Formula; Symmetry; System; Method; Remark; Result; experiment
Pt2AuZn7; P3m1; Ni-on-Pt substitution (Ni_Pt) (8-fold site), on 1 of 6 sublattice sites; HISS; -; DOS within ~0.4 eV of EF 0.254 states/eV per atom; -
TiV5Pd3; Fmm2; -; HSEsol; doubtful: it includes the strain energy of another functional's geometry; excess enthalpy over a mechanical mixture of I4/mmm Ti2Pd and I4/mmm V2Pd 9.225 meV/atom; -
Pd4Zn2GaSn; P4/mmm; neutral Pd-on-Zn antisite defect (Pd_Zn) (14-fold site), supercell size: 32 atoms, reference: pure elements; optPBE-vdW; -; formation enthalpy -0.48 eV; -
Te (tellurium); Pm-3m; -; r2SCAN+D3(BJ)+SOC; -; average volume per atom 32.0 Å³ per atom; Te (P3121): volume 33.94 Å³/atom (diffraction)
Cr2Co2NiPt3; Fmmm; -; PET-OMat-S (machine-learned potential); -; "transverse elastic wave velocity in the polycrystal 2.863 km s⁻¹; Debye temperature from elastic constants 400.8 K"; -
PtS2 (platinum disulfide); Fd-3m; (001) surface plane, slab thickness = 10.0 Å; TPSS; -; E_vac − E_CBM 5.20 eV; -
Cs2FeH4; I4/mmm; -; HSE12s; -; calculated band gap Eg 0.00 eV; -
2H-BaNiO3; P63/mmc; Mg substituting for Ni, 1 in 6; DFT-PBEsol; -; substitution energy E_sub -0.86 eV; -
Zr3HfTi2GeSi2; Amm2; -; PET-MAD-S 1.6 (machine-learned potential); -; heat of formation -0.79 eV/atom; -
Hf4Zr3Ti3Cu2; R-3m; -; DFT (r2SCAN); -; DOS within ~0.4 eV of EF 1.240 states/eV per atom; -
Ca4Ga2Al; R-3m; neutral vacant Ca site (Va_Ca) (7-fold site), 28-atom simulation cell; DFT (r2SCAN); -; DOS within ~0.4 eV of EF 0.647 states/eV per atom; -
RuNi3Al4; Cmmm; Ir-on-Ru substitution (Ir_Ru), on 1 of 4 sublattice sites; SevenNet-l3i5 (machine-learned potential); -; substitution energy E_sub -0.36 eV; -
CsFeGaF6; P312; (11-20) surface, 5.4 Å film; HISS; -; calculated band gap Eg 5.00 eV; -
Ti3IrCo2; P-3m1; (10-10) surface, 11.0 Å film; DFT (r2SCAN); doubtful; "DOS within ~0.2 eV of EF 0.670 states/eV per atom; spin polarization near the Fermi level 27.63 %; largest local magnetic moment (spin contribution) 1.617 μ_B"; -
TiNb2; I4/mmm; (101) surface, 12.4 Å film; hybrid DFT (HSE06); -; work function 3.53 eV; -
CrIr2; Cmcm; -; PBEsol+DMFT; -; "maximum long-time d-shell magnetic moment in the paramagnetic phase 0.226 μ_B; highest instantaneous on-site magnetic moment of the d electrons 2.049 μ_B; QP mass enhancement 1.154"; -
Zr6RhAl2; P-62m; Hg-on-Al substitution (Hg_Al), on 1 of 6 sublattice sites; hybrid DFT (HSE06); doubtful; substitution energy E_sub 0.85 eV; -
BaMgPdAl(11-20) surface; R3m; slab thickness = 6.7 Å; DFT-PBEsol; -; work function 2.97 eV; -
Ta4NbMo2C7; Cm; neutral vacant C site (Va_C) (next to 1 Mo, 2 Nb and 3 Ta), 42-atom simulation cell; rev-vdW-DF2; -; DOS within ~0.4 eV of EF 0.400 states/eV per atom; -
YScSb2(010) surface; Pmmn; slab thickness = 12.0 Å; DFT-PBEsol; -; DOS within ~0.2 eV of EF 0.163 states/eV per atom; -
Mn2Rh3Ge(11-20) surface; P-3m1; slab thickness = 6.4 Å; DFT (r2SCAN); -; "DOS within ~0.2 eV of EF 0.561 states/eV per atom; spin polarization near the Fermi level 21.06 %; largest local magnetic moment (spin contribution) 4.260 μ_B"; -
Y5Zn; P4/mmm; -; optPBE-vdW; doubtful: it includes the strain energy of another functional's geometry; heat of formation -0.10 eV/atom; -
VMo2S4; P-1; W substituting for Mo, 1 in 8; EV93; -; net spin magnetisation per cell 0.033 μ_B; -
ordered Zr0.8Ti0.2C(110) surface; I4/mmm; slab thickness = 6.9 Å; hybrid DFT (HSE06); -; DOS within ~0.2 eV of EF 0.090 states/eV per atom; -